## RuNi3Si4 (Pm), -0.5% biaxial strain in the (001) plane
DFT (PBE) results
volume: 12.5 Å³ per atom

## orthorhombic AgCuAl2 (Pmm2)
PET-MAD-S 1.6 (machine-learned potential) results
volume: 15.0 Å³ per atom

## cubic CsGeBr3 (Pm-3m)
DFT-LDA results
volume: 31.5 Å³ per atom

## rhombohedral Hf8C5 (R-3m)
SevenNet-0 (machine-learned potential) results
volume: 15.3 Å³ per atom

## tetragonal Ga2PAs (P-4m2)
DFT (PBE) results
volume: 22.6 Å³ per atom

## hexagonal WSi2 (P6222)
r2SCAN meta-GGA results
volume: 13.4 Å³ per atom
expt.: WSi2 (I4/mmm): volume 13.48 Å³/atom (diffraction)

## rhombohedral GaAl3O6 (R-3), 50% unlike-species pairs, R-3 ordering
DFT (PBE) results
volume: 9.1 Å³ per atom

## Pb2HfTiO6 (P4/mmm)
DFT (PBE) results
volume: 13.4 Å³ per atom

## tetragonal HoCoNiSb2 (P4/nmm)
DFT (PBE) results
volume: 19.3 Å³ per atom

## monoclinic W3Ge2Si4 (C2/m)
DFT (PBEsol) results
volume: 13.9 Å³ per atom

## rhombohedral VW2N3 (R32), 42% unlike-species pairs, R32 ordering
DFT-LDA results
volume: 9.3 Å³ per atom

## CsCl-type MnPd, uniaxial [001] strain of +1%
PET-OMat-S (machine-learned potential) results
volume: 15.2 Å³ per atom
expt.: unstrained MnPd (Pm-3m): volume 15.63 Å³/atom (diffraction)

## trigonal PbSi5 (P3m1)
MS2 results
volume: 22.7 Å³ per atom

## TiIn3O6 (R3)
DFT (PBE) results
volume: 12.8 Å³ per atom

## hexagonal RbScO2 (P6_3/mmc), -3% biaxial strain parallel to (0001)
DFT (PBE) results
volume: 14.3 Å³ per atom
expt.: unstrained RbScO2 (P63/mmc): volume 14.63 Å³/atom (diffraction)

## tetragonal BaSrHf2O6 (P4/mmm)
DFT (PBEsol) results
volume: 14.2 Å³ per atom

## monoclinic LiPSe2 (Cm)
DFT-LDA results
volume: 18.6 Å³ per atom

## trigonal CdZn2S3 (P3m1), uniaxial [11-20] strain of -1.5%
DFT (PBE) results
volume: 21.9 Å³ per atom

## tetragonal TiWO4 (I-4m2), -2.25% biaxial strain parallel to (001)
PET-MAD-S 1.6 (machine-learned potential) results
volume: 10.8 Å³ per atom

## Cs2TlNiF6 (Fm-3m), at 5 GPa
PET-OMat-S (machine-learned potential) results
volume: 16.9 Å³ per atom

## hexagonal WNbS4 (P-6m2)
rev-vdW-DF2 results
volume: 18.6 Å³ per atom

## tetragonal Mo2N (I4_1/amd)
DFT (PBE) results
volume: 12.1 Å³ per atom
expt.: volume 11.76 Å³/atom (diffraction)

## cubic MgCuAl4O8 (F-43m)
DFT (PBE) results
volume: 9.7 Å³ per atom

## trigonal Mg2Zn2S3Te (P3m1)
DFT (PBE) results
volume: 23.9 Å³ per atom

## IrCuAl6 (P-6m2), at 5 GPa
revTPSS results
volume: 14.7 Å³ per atom

## rhombohedral Si2GeSn (R3m), -2.4% biaxial strain parallel to (0001)
GFN1-xTB (tight binding) results
volume: 23.8 Å³ per atom

## rhombohedral CuZn3SbO6 (R-3c)
DFT (PBEsol) results
volume: 12.1 Å³ per atom

## KNbH3 (Pm-3m), -1% biaxial strain in the (111) plane
DFT (PBE) results
volume: 12.5 Å³ per atom

## orthorhombic Ti4CN3 (Pmmm), -1% biaxial strain parallel to (010)
DFT-LDA results
volume: 9.1 Å³ per atom

## triclinic NaMnO2 (P-1)
DFT (PBEsol) results
volume: 10.7 Å³ per atom
expt.: NaMnO2 (C2/m): volume 10.70 Å³/atom (diffraction)

## tetragonal ZrMoTe8 (P422)
SevenNet-l3i5 (machine-learned potential) results
volume: 31.0 Å³ per atom

## orthorhombic Ta2NbN3 (Imm2), uniaxial [001] strain of +2.4%
PET-OMat-S (machine-learned potential) results
volume: 11.2 Å³ per atom